First-principles data

Q: What does r2SCAN give for B2 ScRh (Pm-3m, no. 221)?
A: The cell parameter a is 3.213 Å.
Experimentally, it has a = 3.206 Å (experimental lattice constant quoted from earlier work).

Task: estimate the PBE+D3 result for orthorhombic magnesium tetraboride (Pnma, no. 62).
Answer: formation energy -0.16 eV per atom
When it is measured, the formation enthalpy is -25.1 kcal/mol (298 K, high-temperature equilibrium).

Task: estimate the r2SCAN result for monoclinic KSb (P21/c, no. 14).
Answer: formation energy -0.58 eV per atom
When it is measured, the formation enthalpy is -83 kJ/mol (298 K, thermochemical tables).

Q: What does LDA give for RbOs2O6 β-pyrochlore?
A: The cell parameter a is 10.023 Å.
As measured, it has a = 10.12 Å (beta-pyrochlore).

Q: What does PBE0 give for ThSi2-type barium digermanide?
A: The atomic volume is 28.1 Å³ per atom.
Measurements on BaGe2 (I41/amd) find a volume of 27.76 Å³/atom (diffraction).

Task: estimate the an optimally tuned hybrid with spin-orbit coupling result for chalcopyrite silver gallium selenide (using the r²SCAN-relaxed structure).
Answer: computed smallest direct gap 1.67 eV
Measurements on it find a band gap of 1.8 eV.

Q: What does rev-vdW-DF2 give for pyrite-type OsS2 (Pa-3)?
A: The cell parameter a is 5.652 Å.
As measured, it has a = 5.62 Å (erlichmanite (pyrite type), synthetic).

Q: What does r2SCAN give for hexagonal cesium manganese bromide (P63/mmc, no. 194)?
A: The cell parameter a is 7.691 Å and the lattice constant c is 6.469 Å.
In the lab, CsMnBr3 (P63/mmc) shows a = 7.618, c = 6.519 Å (powder X-ray diffraction).

Task: estimate the PBEsol, at 300 K with vibrations, on the crystal relaxed again in that result for rock salt strontium telluride (Fm-3m, no. 225).
Answer: atomic volume 36.6 Å³ per atom

Q: What does PBEsol give for potassium red bronze (KMo3O9)?
A: The atomic volume is 13.9 Å³ per atom.
Experiment gives it a volume of 13.59 Å³/atom (diffraction).

Task: estimate the r²SCANh result for lorándite TlAsS2 (geometry: r2SCAN-rVV10).
Answer: computed energy gap 2.26 eV
As measured, it has a band gap of 1.8 eV (lorandite).

Q: What does revPBE+D3 give for plattnerite (lead dioxide)?
A: The atomic volume is 14.5 Å³ per atom.
Experiment gives PbO2 (P42/mnm) a volume of 13.88 Å³/atom (diffraction).

Task: estimate the AM05 result for CrB (Cmcm).
Answer: cell parameter a 2.888 Å, lattice constant b 7.768 Å and lattice constant c 2.892 Å
Experiment gives it a = 2.967, b = 7.853, c = 2.927 Å (polycrystal, X-ray diffraction, on the paper's own axes).

Task: estimate the rVV10 result for PbHfO3 (Pbam).
Answer: bulk modulus 132 GPa
Experiment gives it a bulk modulus of 142 GPa (orthorhombic perovskite).

Q: What does revTPSS, Reuss's bound, as under hydrostatic pressure give for rhombohedral cobalt carbonate (R-3c, no. 167)?
A: The bulk modulus is 121 GPa.
In the lab, it shows a bulk modulus of 125 GPa (calcite structure, powder, 300 K, high-pressure energy-dispersive XRD).

Task: estimate the DD-r²SCANH with spin-orbit coupling result for delafossite silver indium oxide (using the r²SCAN-relaxed structure).
Answer: computed energy gap 2.20 eV
In the lab, it shows a band gap of 2.05 eV (3-layer polytype, powder, diffuse reflectance).

Q: What does r²SCAN+rVV10 give for Y5Si3 (P63/mcm)?
A: The cell parameter a is 8.438 Å and the lattice constant c is 6.371 Å.
Experimentally, it has a = 8.42 Å.

Task: estimate the rev-vdW-DF2 result for calcite-type manganese carbonate.
Answer: polycrystalline shear modulus G 45.2 GPa, E (polycrystalline average) 119 GPa, aggregate Poisson's ratio 0.311, elastic tensor component C11 206 GPa, elastic tensor component C12 87.2 GPa and elastic tensor component C13 69.6 GPa
As measured, MnCO3 (R-3c) has a C11 of 224 GPa (Brillouin scattering), a C12 of 93 GPa (Brillouin scattering) and a C13 of 76 GPa (Brillouin scattering).

Q: What does HSE06+D3 give for cobalt chromite spinel (remark: D3 may have made this false)?
A: The static k value is 9.7.

Q: What does PBE0 give for carlinite (thallium(I) sulfide)?
A: The formation energy is -0.39 eV per atom.
In experiments on Tl2S (R-3), the formation enthalpy is -22.7 kcal/mol (298 K).

Q: What does LC-ωPBE give for triclinic CuWO4 (P-1) (on the r2SCAN structure)?
A: The computed energy gap is 8.61 eV.
When it is measured, the band gap is 2.3 eV.

Task: estimate the HSE06 result for chalcopyrite copper aluminum disulfide.
Answer: atomic volume 18.7 Å³ per atom
Measurements on CuAlS2 (I-42d) find a volume of 18.38 Å³/atom (diffraction).

Q: What does B3LYP give for cubic perovskite cesium lead chloride?
A: The polycrystalline shear modulus G is 9.17 GPa, the E (polycrystalline average) is 24.0 GPa, the aggregate Poisson's ratio is 0.308, the elastic tensor component C11 is 46.0 GPa, the elastic tensor component C12 is 8.2 GPa and the elastic tensor component C13 is 8.2 GPa.
When it is measured, the shear modulus is 5.67 GPa (cubic perovskite, 323 K, Hill average of single-crystal constants, pulse ultrasonic elastic constants) and the Poisson's ratio is 0.373 (cubic perovskite, 323 K, Hill average of single-crystal constants, pulse ultrasonic elastic constants).

Task: estimate the DD-RSH-CAM with spin-orbit coupling result for tetragonal Ru2Ge3 (P-4c2, no. 116) (using the r²SCAN-relaxed structure).
Answer: computed energy gap 0.54 eV
Experimentally, it has a band gap of 0.34 eV (high-temperature, thermal gap).